{"formula": "Fe2PtPd3Ni2", "sg": "Amm2", "case": "on the lattice of Fe2CoPd3Ni2", "xc": "PBE", "net moment [μB/atom]": 1.11}
{"formula": "Al7Co2Cu4Ni2", "sg": "P3m1, trigonal", "case": "(0001) biaxial strain, ε = -1.2%", "xc": "PBE", "net moment [μB/atom]": 0.22}
{"formula": "Fe2Ni4PdPt", "sg": "Pmmm, orthorhombic", "xc": "PBE", "net moment [μB/atom]": 1.17}
{"formula": "ErGa3", "sg": "Pm-3m, cubic", "xc": "WC", "net moment [μB/atom]": 0.62}
{"formula": "ferrous chloride", "sg": "C2/m, monoclinic", "measured": "FeCl2 (R-3m): saturation moment per atom 1.467 μB (single crystal, in a saturating field, 4.2 K, saturation magnetisation above the metamagnetic transition)", "xc": "rSCAN", "remark": "not the ground state", "net moment [μB/atom]": 0.00}
{"formula": "Y166", "sg": "P6/mmm, hexagonal", "case": "+2.4% uniaxial strain parallel to [0001]", "xc": "SCAN", "net moment [μB/atom]": 1.43}
{"formula": "RbK2Mn2F7", "sg": "I4/mmm", "xc": "PBE+U", "net moment [μB/atom]": 0.00}
{"formula": "CoNiO4", "case": "ultrathin sheet, uniaxially strained by -2% along a shortest lattice vector", "xc": "PBEsol", "net moment [μB/atom]": 0.17}
{"formula": "Al3CoIrNi", "sg": "P3m1, trigonal", "xc": "PBE", "net moment [μB/atom]": 0.09}
{"formula": "HfVSn2S8", "sg": "C2/m", "xc": "r²SCAN", "net moment [μB/atom]": 0.08}
{"formula": "MnAs", "sg": "P63/mmc", "case": "on the lattice of MnSb", "measured": "unstrained MnAs (NiAs type, P63/mmc): saturation moment per atom 1.7 μB (0 K)", "xc": "PBE", "net moment [μB/atom]": 1.76}
{"formula": "Co2Fe3Ni", "sg": "P-3m1, trigonal", "case": "(0001) biaxial strain, ε = +2.25%", "xc": "r²SCAN", "net moment [μB/atom]": 2.23}
{"formula": "Mo2Na2O8V", "sg": "P-1, triclinic", "xc": "PBE+U", "net moment [μB/atom]": 0.23}
{"formula": "NaNiO8Sn3", "sg": "Cm, monoclinic", "xc": "r²SCAN", "net moment [μB/atom]": 0.08}
{"formula": "ilmenite-type MnNiO3", "sg": "R-3, rhombohedral", "measured": "saturation moment per atom 0.152 μB (0 K)", "xc": "PBEsol", "net moment [μB/atom]": 0.20}
{"formula": "FeCo3", "sg": "Pm-3m", "xc": "AM05", "net moment [μB/atom]": 1.85}
{"formula": "alpha-manganese(II,III) oxide", "case": "-1.5% uniaxial strain parallel to [001]", "measured": "unstrained Mn3O4 (body-centred tetragonal, I41/amd): saturation moment per atom 0.264 μB", "xc": "PBE", "remark": "not the ground state", "net moment [μB/atom]": 1.86}
{"formula": "ZnFeF5", "sg": "P-1", "xc": "PBE+U", "net moment [μB/atom]": 0.00}
{"formula": "FeNi3Pt3Ti", "sg": "P-4m2, tetragonal", "xc": "PBE", "net moment [μB/atom]": 0.66}
{"formula": "Cl2InP2V", "sg": "Pm, monoclinic", "case": "(100) biaxial strain, ε = +0.5%", "xc": "r²SCAN+rVV10", "net moment [μB/atom]": 0.33}
{"formula": "spinel CuS4V2", "case": "pressurized to 3 GPa", "xc": "HSEsol", "net moment [μB/atom]": 0.43}
{"formula": "MoTe8V2W", "sg": "P-6m2, hexagonal", "xc": "LDA", "net moment [μB/atom]": 0.12}
{"formula": "Ba2CoO6Ta", "sg": "P4/mmm, tetragonal", "xc": "HSE03", "net moment [μB/atom]": 0.27}
{"formula": "Ca2FeO6Sb", "sg": "P21/m, monoclinic", "xc": "r²SCAN", "net moment [μB/atom]": 0.00}